Compound  Space group  experiment  Functional  Remark  Calculated VBM–CBM gap [eV]
ordered Na0.125Li0.875Mg0.5Cd0.5Bi  #119  -  HSE06 hybrid DFT  without spin-orbit coupling  0.28
ordered SnTe0.5Se0.5  #14  -  r²SCAN+rVV10  -  0.71
CoFe3Hf2  #194  -  r2SCAN meta-GGA  -  0.00
HfGeTe4  #11  HfGeTe4 (Cmc21): band gap = 0.6 eV (UV-vis-NIR absorption)  HSE06 hybrid DFT  -  0.99